First-principles data

## ordered Ga$_{0.875}$Al$_{0.125}$Sb in No. 25
HSE06@PBE results
calculated smallest direct gap: 0.790 eV

## IrCu2NiAl4 in Pmm2
SevenNet-l3i5 (machine-learned potential) results
atomic volume: 13 Å3/atom

## MnP-type PdGe in No. 62, -2.25% uniaxial strain along [001]
r2SCAN+rVV10 results
remark: doubtful: the k-mesh, or the interpolation on it, may be too coarse
D(E) averaged from about 0.2 eV below to about 0.2 eV above E$_{F}$: 0.227 states/eV per atom

## CsNbS3 in Pm-3m
r2SCAN results
theoretical density: 4.468 g/cc
average nearest-neighbor distance ⟨d$_{NN}$⟩: 2.668 angstrom
unit-cell edge length a: 4.928 angstrom
average distance from the S site to its 2 nearest neighbors: 2.464 angstrom

## spinel CdAl$_{2}$Se$_{4}$
MACE-MPA-0 (machine-learned potential) results
atomic volume: 23 Å3/atom
expt.: CdAl2Se4 (I-4): volume = 25.20 Å³/atom (diffraction)

## Pt6GeSi2 in P31m, at 2 GPa
PBEsol results
(V − V$_{0}$)/V$_{0}$: -1.075 %

## NdMn$_{2}$Si$_{2}$ in No. 139
PBEsol results
unit-cell edge length a: 3.873 angstrom
unit-cell parameter c: 10.45 angstrom
theoretical density: 6.573 g/cc
average nearest-neighbor distance ⟨d$_{NN}$⟩: 2.481 angstrom
expt.: a = 4.008 Å (X-ray diffraction)

## CaMn2Sb2 in P-3m1, at 4 GPa
PBE results
maximum atom-resolved spin moment: 3.672 μB
expt.: CaMn2Sb2 (P-3m1) at ambient pressure: ordered moment = 3.46 μB (for Mn, neutron diffraction)

## wurtzite LiBr, -3% uniaxial strain along [1-100]
GW (G0W0 from PBE) results
calculated smallest direct gap: 7.367 eV
expt.: unstrained LiBr (NaCl structure, Fm-3m): band gap = 7.95 eV

## ordered Sc$_{0.5}$In$_{0.5}$N in No. 123, at 6 GPa
r2SCANh results
calculated smallest direct gap: 2.093 eV

## La$_{4}$Ni$_{3}$O$_{10}$ in No. 139, -1.6% biaxial strain in the (001) plane
PBEsol results
strain perpendicular to the (001) plane: 1.436 %

## Si$_{8}$C$_{7}$Ge in No. 6
PBEsol results
formation energy per atom: 0.0 eV/atom

## La$_{3}$Al in No. 221, on the lattice of La3In
PBEsol results
D(E) averaged from about 0.2 eV below to about 0.2 eV above E$_{F}$: 1.449 states/eV per atom
average electron speed at the Fermi level: 2.930 10⁵ m/s

## ScLuTi2O6 in P-3m1, +1.6% biaxial strain in the (10-10) plane
PBE results
atomic volume: 12 Å3/atom

## NiAgCu$_{2}$ in No. 11, -1% biaxial strain in the (010) plane
PBEsol results
atomic volume: 12 Å3/atom

## ordered Sc$_{0.25}$Al$_{0.75}$N in No. 221
LDA results
calculated smallest direct gap: 1.934 eV

## rock-salt HfN
revPBE results
D(E) averaged from about 0.2 eV below to about 0.2 eV above E$_{F}$: 0.302 states/eV per atom
average electron speed at the Fermi level: 10.93 10⁵ m/s

## EuRhAs2 in Pnma
PBE+U results
maximum atom-resolved spin moment: 6.720 μB

## Hf$_{2}$N in No. 136, +2% uniaxial strain along [001]
PBE results
atomic volume: 16 Å3/atom

## ZnSiCl$_{6}$, nanosheet
HSE06@PBE results
ionization potential: 8.5 eV

## MnTe$_{2}$ in No. 205
SevenNet-l3i5 (machine-learned potential) results
formation energy per atom: -0.2 eV/atom
expt.: formation enthalpy = -125 kJ/mol (at 298 K, from electromotive forces at 300–450 K)

## Ti$_{3}$Ag in No. 221
PBE results
remark: doubtful
magnetization M: 0.2 μ_B/atom

## ordered Si$_{0.5}$Ge$_{0.5}$ in No. 119
PBEsol results
unit-cell edge length a: 4.931 angstrom
unit-cell parameter c: 2.751 angstrom
theoretical density: 5.002 g/cc
average nearest-neighbor distance ⟨d$_{NN}$⟩: 2.559 angstrom
shortest Si nearest-neighbor distance: 2.559 angstrom

## PdPt$_{5}$ in No. 187
PBE results
atomic volume: 16 Å3/atom